Compound & Symmetry & System & Functional & Remark & Result & experiment \\
\hline
Ga2SeTe2 & Cc & -1% biaxial strain in the (010) plane & DFT-r2SCAN & - & energy difference ΔE with respect to the unstrained lattice 1.158 meV atom⁻¹; mean biaxial stress (tension positive) -0.620 GPa & - \\
Sn7InAu2 & P1 & - & DFT-PBEsol & - & polycrystalline shear wave velocity 1.410 km s⁻¹; ΘD (elastic) 162.4 K & - \\
SnMg4SSe4 & R3m & - & PET-MAD-S 1.6 (machine-learned potential) & - & bulk modulus 64 GPa & - \\
AuRbS & Cmcm & - & vdW-DF3-opt2 & - & formation energy -0.82 eV atom⁻¹ & - \\
Ta2SrS5O & Cm & uniaxial [001] strain of +1% & DFT-r2SCAN & - & longest S–neighbour distance in the first coordination sphere 2.505 Å; average Poisson strain -0.206 % & - \\
V2LuLaO8 & I-4m2 & - & r2SCAN+D3(BJ)-ATM & - & CBM effective mass 1.21 m0 & - \\
MnC2N2S2 & P-1 & - & MN15 & - & calculated Eg 5.37 eV & MnC2N2S2 (C2/m): band gap = 4.2 eV (powder, diffuse reflectance) \\
AlN & Fm-3m & (001) biaxial strain, ε = -1.2% & WC & - & energy difference ΔE with respect to the unstrained lattice 4.029 meV atom⁻¹; mean biaxial stress (tension positive) -6.389 GPa & - \\
Zn3Ca2O5 & R3m & - & DFT-PBEsol & - & formation energy -1.93 eV atom⁻¹ & - \\
ZrScN2 & P4/mmm & uniaxial [110] strain of -1.5% & LAK & - & cell volume per atom 11.9 Å³/atom & - \\
L12 TaRh3 & Pm-3m & - & PET-OMat-S (machine-learned potential) & without LO-TO splitting & highest Γ-point phonon frequency 219 cm⁻¹ & - \\
WTi2B6 & R-3m & - & RPA@r2SCAN & - & formation energy -0.78 eV atom⁻¹ & - \\
CuAu-ordered InCuS2 & P-4m2 & (001) biaxial strain, ε = +0.5% & BEEF-vdW & - & min. optical phonon freq. at Γ (imag. as negative) 65.39 cm⁻¹ & - \\
AlGa4P2N2Sb & Imm2 & - & DFT-PBEsol & - & calculated Eg 0.00 eV & - \\
MoTa3O6 & R3 & - & DFT-HSE06 & - & calculated Eg 0.00 eV & - \\
In3CuY & I4mm & - & DFT-HSE06 & - & density of states N(E) averaged over approximately EF ± 0.2 eV 0.186 states/eV per atom & - \\
La2PTe & R-3m & using the La2AsTe cell parameters & SG4 & - & ab-plane ρ × λ 19.87 10⁻¹⁶ Ω m²; ρ0λ along c 33.20 10⁻¹⁶ Ω m² & - \\
Ba2AlO3Cl & P4/nmm & - & MACE-MPA-0 (machine-learned potential) & - & min. optical phonon freq. at Γ (imag. as negative) 40.79 cm⁻¹ & - \\
SiGe9 & I-4m2 & uniaxial [110] strain of -1.6% & GFN1-xTB (tight binding) & - & cell volume per atom 24.0 Å³/atom & - \\
GaN & R3m & -1.6% biaxial strain in the (0001) plane & DFT-r2SCAN & - & lattice parameter a 3.130 Å; c 39.21 Å; crystallographic density Dx 6.268 g cm⁻³; mean nearest-neighbor separation 1.927 Å; shortest Ga–neighbor distance in the first coordination shell 1.927 Å; longest Ga–neighbour distance in the first coordination sphere 1.945 Å & unstrained GaN (wurtzite, P63mc): density = 6.1 g/cm³ (300 K) \\
Sr4AsI5 & C2/m & - & DFT-r2SCAN & doubtful & CBM effective mass 0.49 m0 & - \\
KLi2F3 & I4/mmm & - & DFT (LDA) & - & orientationally averaged effective hole mass (harmonic average) 1.924 m0 & - \\
Zn4MgSe5 & I-4m2 & - & PET-MAD-S 1.6 (machine-learned potential) & - & formation energy -0.99 eV atom⁻¹ & - \\
Ni6VTa & Cmmm & - & HISS & - & density of states N(E) averaged over approximately EF ± 0.4 eV 0.313 states/eV per atom; highest Γ-point phonon frequency of the simulation cell 298.8 cm⁻¹; energy of mixing ΔE_mix (reference states: TaNi3 and VNi3, both in space group I4/mmm) 14.71 meV atom⁻¹ & - \\